DFT results

TaNbN2 (P3m1)
functional: rSCAN
remark: doubtful: it includes the strain energy of another functional's geometry
formation enthalpy: -0.95 eV per atom

GeHfO$_4$ (P6$_3$mc)
functional: LDA
remark: doubtful: it includes the strain energy of another functional's geometry
formation enthalpy: -2.68 eV per atom

Mg$_3$ZnS$_4$ (P4/mmm), at p = 6 GPa
functional: PBE
remark: doubtful: it includes the strain energy of another functional's geometry
enthalpy with the R-3m phase taken as zero: -2.14 meV atom⁻¹

SnGeSiN$_4$ (Pm), biaxially strained by -1.5% in the (100) plane
functional: PBE0@PBE
theoretical energy gap: 3.43 eV

Ta$_5$N$_6$ (P6$_3$/mcm), uniaxial strain ∥ [11-20]: -0.8%
functional: PBE
average volume per atom: 11.2 Å³/atom
experimental value: unstrained Ta5N6 (P63/mcm): volume = 10.92 Å³/atom (diffraction)

InGaP$_2$ (P3m1)
functional: LDA
lowest optical phonon frequency at Γ (imaginary shown as negative): 45.72 1/cm

cubic MgTi$_2$O$_4$
functional: r²SCAN
lattice constant a: 8.491 angstrom
density ρ: 3.994 g/cm^3
mean NN distance: 1.984 angstrom
d$_{min}$(Ti–first shell): 2.058 angstrom
longest Ti–X distance (X = first-shell neighbor): 2.058 angstrom
experimental value: a = 8.474 Å (spinel, powder), density = 4.05 g/cm³ (spinel, pycnometry)

lanthanum lutetium oxide (LaLuO$_3$) (C2/m), uniaxial strain ∥ [100]: +2%
functional: r²SCAN
remark: doubtful
hole effective mass (harmonic mean over directions): 2.108 m0